formula	symmetry	case	theory	remark	result	measured
Mn4AlSnC2	P-6m2, hexagonal	-	HISS	not the ground state	magnetic moment 1.46 μB per atom	-
In4HgTe3	P2/c, monoclinic	-	LDA	-	density of states within about 0.4 eV of the Fermi level 0.385 states/eV per atom	-
Rb2GeClIBr2	Immm, orthorhombic	-	PBEsol+D3(BJ)	-	formation energy -1.48 eV per atom	-
monoclinic CsSnCl3	P21/c	(001) surface, 15.3 Å film	GGA-PBEsol	-	theoretical smallest direct gap 2.638 eV	CsSnCl3 (P21/c): optical gap = 3.33 eV (at room temperature, by UV-visible absorption spectroscopy, on a powder)
NpPd2Ge2 (100)	I4/mmm, tetragonal	d_slab = 4.1 Å	r²SCAN	-	work function 4.36 eV	-
ordered GaSe0.5S0.5	-	neutral vacant Ga site (next to 1 Ga, 2 S and 1 Se) in a sheet, 32-site supercell	r²SCAN+D3(BJ)-ATM	doubtful	work function 5.84 eV	-
Rh2In2Sn	P4/mbm	(100) surface, 3.5 Å film	HSE	doubtful: it includes the strain energy of another functional's geometry	surface energy 1.32 J/m²	-
CdSnZn2O4	Pm	neutral Zn-on-Sn antisite, 32-atom cell, from the pure elements	PET-MAD-S 1.6+D3(BJ) (machine-learned potential)	doubtful: a label or description may not fit the structure that was computed	formation energy 0.69 eV	-
Sb3Te2	R-3m, rhombohedral	neutral vacant Te site, 65-atom simulation cell, Te-rich chemical potentials	MACE-MPA-0 (machine-learned potential)	doubtful: it relaxed to a cell whose proportions differ from the given one's by over 8%	formation energy 0.86 eV	-
SrCa2N2	P-3m1, trigonal	-	mBEEF	doubtful: it includes the strain energy of another functional's geometry	formation energy -0.73 eV per atom	-
TaNO	C2/m	(001) surface, 19.2 Å film	r²SCAN	-	electron affinity 4.20 eV	-
ferrous fluoride (FeF2)	C2/m, monoclinic	(110) facet, d_slab = 9.2 Å	WC	not the ground state	electron affinity 4.41 eV	-
Ti3GeO8	P-4m2, tetragonal	neutral vacant Ge site, 48 atoms per supercell, pure elements as reference	r²SCAN	-	formation energy 11.92 eV	-
KBaMo6Te6	P-6, hexagonal	-	optB88-vdW	doubtful	density of states within about 0.4 eV of the Fermi level 0.315 states/eV per atom	-
ordered SbGaS0.5Te0.5Se2	Cm, monoclinic	-	rev-vdW-DF2	-	formation energy -0.32 eV per atom	-
Ir4Rh5 (110)	I4/mmm, tetragonal	d_slab = 11.4 Å	HSE	-	theoretical band gap 0.00 eV	-